First-principles data

Q: What does PBEsol give for ZrTi<sub>4</sub>N<sub>5</sub> (space group I4/m, no. 87)?
A: The calculated band gap E<sub>g</sub> is 0.00 eV.

Task: estimate the PBE+D3(BJ) result for a free-standing 2D crystal of Hf<sub>2</sub>VS<sub>4</sub>Se<sub>2</sub> (space group Cm, no. 8) (1 monolayer).
Answer: calculated band gap E<sub>g</sub> 0.00 eV

Task: estimate the PBEsol result for LiCuBi<sub>2</sub>O<sub>6</sub> (space group R32, no. 155).
Answer: calculated band gap E<sub>g</sub> 0.00 eV

Q: What does r²SCAN give for TaNbO<sub>5</sub> (space group Amm2, no. 38)?
A: The calculated band gap E<sub>g</sub> is 2.05 eV.

Q: What does PBEsol give for the (110) fluorite-type CoSi<sub>2</sub> surface (space group Fm-3m, no. 225) (film thickness 15.0 Å)?
A: The calculated band gap E<sub>g</sub> is 0.00 eV.

Task: estimate the r²SCAN result for AgCu (space group R-3m).
Answer: calculated band gap E<sub>g</sub> 0.00 eV

Task: estimate the RPBE+D3 result for GeSi<sub>2</sub>N<sub>4</sub> (space group P2<sub>1</sub>/m, no. 11).
Answer: calculated band gap E<sub>g</sub> 3.44 eV

Q: What does HSE06@PBE give for Mo2S3Se (space group P2/m)?
A: The calculated band gap E<sub>g</sub> is 1.16 eV.
Experimentally, Mo2S3Se (alloy, P63/mmc) has an optical gap of 1.79 eV (1 layer, photoluminescence).

Q: What does HSE06@PBE give for the (010) BaSe<sub>2</sub> surface (space group C2/c, no. 15) (film thickness 7.2 Å)?
A: The calculated band gap E<sub>g</sub> is 1.61 eV.

Q: What does LDA give for a free-standing 2D crystal of Ge<sub>3</sub>Sb<sub>6</sub>Se<sub>2</sub>STe<sub>9</sub>?
A: The calculated band gap E<sub>g</sub> is 0.23 eV.

Task: estimate the PBEsol+U result for a (100) film of TiNbO4 (about 10 Å thick ({110} on the underlying tetragonal axes)).
Answer: calculated band gap E<sub>g</sub> 0.00 eV

Q: What does HSEsol give for a free-standing 2D crystal of In<sub>3</sub>GaSe<sub>3</sub>S (space group Cm, no. 8) (1 monolayer)?
A: The calculated band gap E<sub>g</sub> is 2.50 eV.